| crystal | space group | theory | volume [Å^3/atom] | observed |
|---|---|---|---|---|
| monoclinic BaCa4F12Sr | C2/m | DFT (PBE) | 15.5 | - |
| monoclinic CdPb10Te12Zn | C2/m | DFT (r2SCAN) | 33.5 | - |
| HgZn2Te3 | P3m1 | Stillinger-Weber (force field) | 30.0 | - |
| Fe4Mn2CoPt | P4/mmm | DFT (PBE) | 12.3 | - |
| güggenite (Cu2MgO3) | - | DFT (PBE) | 10.5 | volume = 9.94 Å³/atom (diffraction) |
| tetragonal Br3CsPb | I4/mcm | DFT-LDA | 37.0 | Br3CsPb (Pnma): volume = 39.66 Å³/atom (293 K, diffraction) |
| tetragonal HfO8TiZr2 | I-42m | DFT (PBE) | 11.2 | - |
| cubic perovskite BaO3Zr | - | DFT (PBEsol) | 14.6 | volume = 14.73 Å³/atom (diffraction) |
| Cd5S3Se2 | Cm | PET-OMat-S (machine-learned potential) | 27.6 | - |
| NiCuAl2 | P4/mmm | DFT (PBEsol) | 12.3 | - |
| orthorhombic IrSi2Ti | Pmc21 | DFT (PBE) | 14.4 | - |
| orthorhombic ordered Sn0.5Si0.5O2 | Pmmm | DFT (PBEsol) | 10.1 | - |
| hexagonal close-packed Lu | - | DFT (PBE) | 29.2 | volume = 29.50 Å³/atom (diffraction) |
| cubic AgSe | F-43m | DFT (PBE) | 26.5 | - |
| Ta2NbN3 | Imm2 | DFT (PBEsol) | 11.2 | - |
| half-Heusler NiSbSc | - | SevenNet-l3i5 (machine-learned potential) | 19.0 | - |
| monoclinic AsO4Ta | Pc | MACE-MPA-0 (machine-learned potential) | 13.5 | - |
| cubic ordered CdTe0.75Se0.25 | P-43m | PET-MAD-S 1.6 (machine-learned potential) | 33.6 | - |
| tetragonal In3Ru | P42/mnm | DFT (PBEsol) | 22.0 | - |
| trigonal ordered In0.5Ga0.5Sb | P3m1 | PET-MAD-S 1.6 (machine-learned potential) | 32.0 | - |
| cubic CaO6Sn2Sr | Fm-3m | DFT (PBE) | 13.7 | - |
| tetragonal AlCoCuW | P4mm | DFT (PBEsol) | 12.5 | - |
| vacancy-ordered double perovskite Br6Rb2Sn | Fm-3m | DFT (r2SCAN) | 34.5 | - |
| monoclinic HfN4Si2 | Cc | PET-MAD-S 1.6 (machine-learned potential) | 10.7 | - |
| zinc-blende ZnSe | F-43m | MACE-MPA-0+D3(BJ) (machine-learned potential) | 22.8 | volume = 22.55 Å³/atom (diffraction) |
| orthorhombic GaInN4Sc2 | Pmm2 | DFT (r2SCAN) | 11.3 | - |
| sulvanite-type Cu3S4Ta | P-43m | DFT (PBE) | 21.4 | - |
| tetragonal CoFe2Ni | P4/mmm | DFT (PBE) | 11.6 | - |
| monoclinic Cd2Mg2OS5Zn2 | Cm | SevenNet-l3i5 (machine-learned potential) | 21.1 | - |
| orthorhombic AuCuSn2 | Imm2 | DFT (PBE) | 22.0 | - |
| hexagonal Mn3Sn | P63/mmc | PET-OMat-S (machine-learned potential) | 14.0 | volume = 15.77 Å³/atom (diffraction) |
| rhombohedral C4HfNbTaV | R3m | DFT (PBEsol) | 10.7 | - |